| crystal | symmetry | system | experiment | functional | remark | result |
|---|---|---|---|---|---|---|
| wurtzite zinc sulfide | - | - | volume = 19.81 Å³/atom (diffraction) | GGA-PBEsol | - | average volume per atom 19.2 A^3/atom |
| Zr$_{3}$HfO$_{8}$ | P$\bar{4}$m2, #115 | applied [110]–[001] shear of +5.4% | - | mBJ | - | calculated bandgap energy 5.19 eV |
| Hf$_{2}$GeSiO$_{8}$ | I$\bar{4}$m2, #119 | same cell size and shape as Hf$_{2}$SnSiO$_{8}$ | - | PBEsol+U | - | directional harmonic mean hole mass ⟨1/m$_{h}$*⟩⁻¹ 2.250 mₑ |
| LaScAl2O6 | R32 | - | - | RPBE | - | calculated direct band gap 3.814 eV |
| NbTaAs$_{2}$ | Imm2, #44 | biaxially strained by +1.6% in the (100) plane | - | LAK | - | strain energy per atom 7.056 meV per atom; average in-plane stress (tensile positive) 3.903 GPa |
| InAu$_{2}$ | P6$_{3}$/mmc, #194 | - | - | GGA-PBEsol | without LO-TO splitting | highest-frequency Γ mode without LO–TO splitting 152 cm⁻¹ |
| InCu$_{2}$ScO$_{4}$ | C2/m, #12 | - | - | GGA-PBEsol | - | m$_{e}$* 0.52 mₑ |
| AuHO$_{2}$ | - | isolated sheet, uniaxial ε = -1.5% along the shortest lattice translation | - | GGA-PBE | doubtful | VBM depth below vacuum 6.38 eV |